{"formula": "scheelite-type PbWO4", "sg": "I41/a", "xc": "HSE06", "formation energy per atom [eV/atom]": -1.90, "experiment": "formation enthalpy = -1121 kJ/mol (tetragonal)"}
{"formula": "rhombohedral Zn2In2S5 (zinc indium sulfide)", "sg": "R3m, rhombohedral", "xc": "LAK", "formation energy per atom [eV/atom]": -0.88}
{"formula": "xenotime yttrium phosphate", "sg": "I4_1/amd, tetragonal", "xc": "HSE06+D3", "formation energy per atom [eV/atom]": -3.27}
{"formula": "L21 Ni2TaAl", "xc": "r²SCAN+rVV10, corrected for spin-orbit coupling", "formation energy per atom [eV/atom]": -0.47}
{"formula": "rhombohedral cuprous chromite (CuCrO2)", "sg": "R-3m, rhombohedral", "xc": "PBE0", "formation energy per atom [eV/atom]": -1.73, "experiment": "formation enthalpy = -670.8 kJ/mol (delafossite 3R, powder, 298 K, third-law analysis of literature emf data with measured heat capacity)"}
{"formula": "bismuthinite (bismuth sulfide)", "sg": "Pnma, orthorhombic", "xc": "BEEF-vdW, with its ensemble's spread", "formation energy per atom [eV/atom]": -0.38, "experiment": "formation enthalpy = -143.1 kJ/mol, or -0.2966 eV/atom (orthorhombic, 298 K)"}
{"formula": "sillenite-type Bi12GeO20", "xc": "BLYP", "formation energy per atom [eV/atom]": -1.25}
{"formula": "farringtonite magnesium phosphate", "xc": "PET-OMATPES (a learned potential that was trained on r²SCAN), at its own relaxed structure and not DFT's", "formation energy per atom [eV/atom]": -2.85, "experiment": "formation enthalpy = -3.0142 eV/atom (298 K)"}
{"formula": "RbOs2O6", "sg": "Fd-3m", "xc": "r²SCAN+rVV10, corrected for spin-orbit coupling", "formation energy per atom [eV/atom]": -1.37}
{"formula": "monoclinic osmium digermanide (OsGe2)", "sg": "C2/m, monoclinic", "xc": "r²SCAN+D3", "formation energy per atom [eV/atom]": -0.09}
{"formula": "tetragonal CsAuBr3 perovskite", "xc": "BEEF-vdW", "formation energy per atom [eV/atom]": -0.95}
{"formula": "hexagonal Lu5Ge3 (lutetium germanide)", "sg": "P6_3/mcm, hexagonal", "xc": "B3LYP", "formation energy per atom [eV/atom]": -0.80, "experiment": "formation enthalpy = -745 kJ/mol (give or take 0.023, at 298 K)"}
{"formula": "monoclinic europium oxysulfate (Eu2O2(SO4))", "sg": "C2/c, monoclinic", "xc": "BEEF-vdW", "formation energy per atom [eV/atom]": -2.29}
{"formula": "chalcopyrite copper gallium sulfide", "xc": "B3LYP", "formation energy per atom [eV/atom]": -0.75}
{"formula": "tetragonal FeSb2O4", "sg": "P4_2/mbc, tetragonal", "xc": "HSEsol", "formation energy per atom [eV/atom]": -1.41}
{"formula": "rocksalt strontium selenide", "xc": "HSE06", "formation energy per atom [eV/atom]": -2.26, "experiment": "formation enthalpy = -385.8 kJ/mol (298 K)"}
{"formula": "monoclinic lithium triniobate (LiNb3O8)", "sg": "P2_1/c, monoclinic", "xc": "r²SCAN0", "formation energy per atom [eV/atom]": -2.90}
{"formula": "wurtzite-derived beryllium silicon nitride", "xc": "rVV10", "formation energy per atom [eV/atom]": -1.26}
{"formula": "orthorhombic Hf-Au compound HfAu3", "sg": "Pmmn, orthorhombic", "xc": "r²SCAN+D3", "formation energy per atom [eV/atom]": -0.52}
{"formula": "tetragonal Lu-Au compound LuAu2", "sg": "I4/mmm, tetragonal", "xc": "vdW-DF-cx", "formation energy per atom [eV/atom]": -0.88}
{"formula": "tetragonal zirconium trialuminide", "case": "geometry optimized with r2SCAN", "xc": "RPA", "remark": "from hcp Zr", "formation energy per atom [eV/atom]": -0.52, "experiment": "formation enthalpy = -196 kJ/mol (Knudsen effusion)"}
{"formula": "β-sodium disulfide", "xc": "HSE06", "formation energy per atom [eV/atom]": -0.92, "experiment": "formation enthalpy = -398 kJ/mol (powder, 298.15 K, experimental value quoted from the National Bureau of Standards tables)"}
{"formula": "B2 ScAg", "xc": "HSE06", "formation energy per atom [eV/atom]": -0.26, "experiment": "formation enthalpy = -52.5 kJ/mol"}
{"formula": "tetragonal Nb-Ga compound Nb5Ga3", "sg": "I4/mcm, tetragonal", "xc": "HSE06", "formation energy per atom [eV/atom]": -0.44, "experiment": "formation enthalpy = -212 kJ/mol (give or take 0.018, by direct synthesis calorimetry)"}
{"formula": "monoclinic boron sulfide", "xc": "MS2", "formation energy per atom [eV/atom]": -0.50, "experiment": "formation enthalpy = -60.3 kcal/mol (298.15 K, crystalline)"}
{"formula": "antifluorite Mg2Ge", "sg": "Fm-3m", "xc": "B3LYP", "formation energy per atom [eV/atom]": -0.41, "experiment": "formation enthalpy = -27.53 kcal/mol (298 K)"}
{"formula": "beta-thorium disilicide", "xc": "HSE06", "formation energy per atom [eV/atom]": -0.65, "experiment": "formation enthalpy = -174.1 kJ/mol (hexagonal, 298 K)"}
{"formula": "magnesite (magnesium carbonate)", "sg": "R-3c, rhombohedral", "xc": "MS2", "formation energy per atom [eV/atom]": -2.08, "experiment": "formation enthalpy = -1111 kJ/mol, or -2.303 eV/atom (298.15 K, Holland-Powell assessment of calorimetry and phase equilibria)"}
{"formula": "trigonal Ba3Bi2TeO9", "sg": "P-3c1, trigonal", "xc": "r²SCAN+D4", "formation energy per atom [eV/atom]": -2.15}
{"formula": "α-CoI2", "sg": "P-3m1", "xc": "r²SCAN+rVV10, corrected for spin-orbit coupling", "formation energy per atom [eV/atom]": -0.24, "experiment": "formation enthalpy = -88.7 kJ/mol (298 K)"}
{"formula": "goslarite (ZnSO4·7H2O)", "xc": "revPBE", "formation energy per atom [eV/atom]": -1.00, "experiment": "formation enthalpy = -735.6 kcal/mol for ZnSO4(H2O)7 (goslarite, 298 K)"}
{"formula": "hexagonal Ni2Mo3O8 (nickel molybdenum oxide)", "sg": "P6_3mc, hexagonal", "xc": "optB86b-vdW", "formation energy per atom [eV/atom]": -1.68}